First-principles data

SiBr3 (space group No. 148) by rev-vdW-DF2 -> bulk modulus B_0 9 GPa
Rb2GeH5F (space group No. 107) by r2SCAN meta-GGA -> bulk modulus B_0 19 GPa
TaCo5 (space group P-62m) by EAM (force field) -> bulk modulus B_0 206 GPa
Y3IrCuNiAl3 (space group No. 190) by SevenNet-0 (machine-learned potential) -> bulk modulus B_0 94 GPa
Ni5GaP (space group No. 123), at the lattice parameters of Pd5GaP by MACE-MPA-0 (machine-learned potential) -> bulk modulus B_0 19 GPa
half-Heusler HfPtPb by HSE06 hybrid DFT -> bulk modulus B_0 144 GPa
ordered ScTiP0.5Sb0.5 (space group No. 107) by SevenNet-l3i5 (machine-learned potential) -> bulk modulus B_0 88 GPa
ZrRuCoAl (space group No. 216) by r2SCAN meta-GGA -> bulk modulus B_0 193 GPa
YWF6 (space group No. 225) by DFT (PBEsol) -> bulk modulus B_0 94 GPa
Ta2CrMo (space group No. 123) by MACE-MPA-0 (machine-learned potential) -> bulk modulus B_0 269 GPa
HfCo8 (space group No. 139) by MACE-MPA-0 (machine-learned potential) -> bulk modulus B_0 176 GPa
CaInBr6 (space group Fm-3m) by DFT (PBEsol) -> bulk modulus B_0 23 GPa
Mg2CrN3 (space group No. 15) by r2SCAN meta-GGA -> bulk modulus B_0 159 GPa
Hf4Mo (space group No. 166) by PET-OMat-S (machine-learned potential) -> bulk modulus B_0 113 GPa
Y3Co7Au2 (space group No. 166) by MACE-MPA-0 (machine-learned potential) -> bulk modulus B_0 121 GPa
ZrGeO4 (space group No. 141) by DFT (PBEsol) -> bulk modulus B_0 205 GPa; vs lab value: ZrGeO4 (I41/a): bulk modulus = 238 GPa (high-pressure angle-dispersive powder X-ray diffraction)
BaSeP2O8 (space group No. 12) by MACE-MPA-0 (machine-learned potential) -> bulk modulus B_0 66 GPa
Ta6O (space group No. 12) by SevenNet-l3i5 (machine-learned potential) -> bulk modulus B_0 160 GPa
CsCaI3 (space group No. 63) by MACE-MPA-0 (machine-learned potential) -> bulk modulus B_0 13 GPa
CoReAs2 (space group P63/mmc) by HSE12s (remark: doubtful: it relaxed to a cell whose proportions differ from the given one's by over 8%) -> bulk modulus B_0 194 GPa
Cs3TeO3F3 (space group R3) by r2SCAN meta-GGA -> bulk modulus B_0 33 GPa
PdGa (space group No. 221) by DFT-LDA -> bulk modulus B_0 176 GPa
InAsS4 (space group I-4) by HISS+SOC -> bulk modulus B_0 18 GPa
CsZnInCl6 (space group P312) by SevenNet-0 (machine-learned potential) -> bulk modulus B_0 17 GPa
Cu6AlSn (space group No. 187), at the lattice parameters of Cu6InSn by DFT (PBEsol) -> bulk modulus B_0 101 GPa
Mg6Si2NF (space group Fm-3m) by PET-MAD-S 1.6 (machine-learned potential) -> bulk modulus B_0 79 GPa
Hf4GaS8 (space group No. 216) by DFT (PBEsol) -> bulk modulus B_0 51 GPa
CdBe4S2Se3 (space group I-4m2) by r2SCAN meta-GGA -> bulk modulus B_0 79 GPa
NbTa4Mo (space group No. 12), at the lattice parameters of NbW4Mo by MACE-MPA-0 (machine-learned potential) -> bulk modulus B_0 363 GPa
Rh3Ru5 (space group No. 119) by PET-OMAD-S (machine-learned potential) -> bulk modulus B_0 304 GPa
L12 PtCo3 by EAM (force field) -> bulk modulus B_0 193 GPa
MnF3 (space group Pm-3m) by DFT (PBEsol) -> bulk modulus B_0 116 GPa